* ordered Hg0.2Zn0.8S0.2Se0.8 (R3m): SOGGA calculated electronic band gap 0.23 eV
* CaBi (P63/mmc), -1.6% biaxial strain in the (0001) plane: HSE06 hybrid DFT calculated electronic band gap 0.00 eV
* Co2NiGa (F-43m): HSE06 hybrid DFT calculated electronic band gap 0.00 eV
* ordered ZrGe0.5Si0.5O4 (I-4): r2SCAN meta-GGA calculated electronic band gap 4.69 eV
* Sc2Si2O7 (P21/c), lattice fixed to that of Y2Si2O7: r2SCAN+D3(BJ) calculated electronic band gap 4.63 eV
* YAgCuSi2 (I-4m2): DFT (PBEsol) calculated electronic band gap 0.00 eV
* TiGa2Al (I4/mmm): r2SCAN+SOC calculated electronic band gap 0.00 eV
* Sr5CaO6 (C2/m): HSE06 hybrid DFT calculated electronic band gap 4.81 eV
* Al3N2P (P31m), on the lattice of Ga3N2P: HSE06 hybrid DFT calculated electronic band gap 1.98 eV
* BaTeF6 (C2/m), lattice fixed to that of SrTeF6: DD-RSH-CAM (remark: doubtful: a control may not isolate what it is meant to, or may not be quite as described) calculated electronic band gap 8.33 eV
* AlGa3PAsSb2 (Pm): HSE03 calculated electronic band gap 0.64 eV
* NiPt2Au9 (C2/m), +1.5% biaxial strain in the (001) plane: HSE06 hybrid DFT calculated electronic band gap 0.00 eV
* AlAs, +1.5% biaxial strain in (110), no Poisson relaxation: rSCAN calculated electronic band gap 1.74 eV; vs measured: unstrained AlAs (zincblende, F-43m): band gap = 2.15 eV (300 K, indirect)
* CaBi2O6 (P-31m): QSGW calculated electronic band gap 3.62 eV
* ordered Mg0.5Zn0.5I (P63/mmc), lattice fixed to that of MgHgI2: DD-r2SCANH calculated electronic band gap 3.61 eV
* Al2B3N5 (Imm2), -2% biaxial strain in the (001) plane: B1WC calculated electronic band gap 4.11 eV
* Ba5In (P4/mmm): DFT (PBEsol) calculated electronic band gap 0.00 eV
* ordered VS0.5Se0.5Te (P3m1): HSE06 hybrid DFT calculated electronic band gap 0.00 eV
* CuAl2Se3Cl (Cm): TPSS calculated electronic band gap 1.47 eV
* Al5N3P2 (R3m): HSE06 hybrid DFT calculated electronic band gap 0.00 eV
* MoTe2 (P63mc): r2SCAN+rVV10 calculated electronic band gap 0.96 eV; vs measured: MoTe2 (2H hexagonal, P63/mmc): band gap = 0.83 eV
* alpha-ZnP2 (P43212), +3% biaxial strain in (001), no Poisson relaxation: DFT-LDA calculated electronic band gap 1.33 eV; vs measured: unstrained ZnP2 (P41212): band gap = 2.21 eV (optical spectra)
* 4H-Ge, uniaxial [11-20] strain of -2.4%: QSGW (remark: doubtful) calculated electronic band gap 0.52 eV
* CdSnS3 (R-3): HSE06+D3(BJ) calculated electronic band gap 1.70 eV
* Ag3Al5 (Pmm2): MS-B86bl calculated electronic band gap 0.00 eV
* ordered Ga0.6In0.4Bi (I-4m2): HSE06 hybrid DFT calculated electronic band gap 0.00 eV
* chalcopyrite ZnSnP2 (I-42d): HSE12 calculated electronic band gap 1.99 eV; vs measured: band gap = 1.45 eV (chalcopyrite, 300 K, direct, undoped)
* AgGe2SiP4 (Fmm2): HSE06 hybrid DFT calculated electronic band gap 0.00 eV
* Ga3BAs4 (R3m): DFT (PBEsol) (remark: doubtful: the gap is so narrow that the bands may be crossed or inverted) calculated electronic band gap 0.02 eV
* CdI2-type SiS2 (P-3m1), uniaxial [11-20] strain of -0.5%: HSE06+D3(BJ) calculated electronic band gap 2.19 eV
* Au2S (Pn-3m), +1.6% uniaxial strain along [111]: HSE06 hybrid DFT calculated electronic band gap 3.00 eV
* CaAl2C2 (P-3m1): r2SCAN meta-GGA calculated electronic band gap 1.11 eV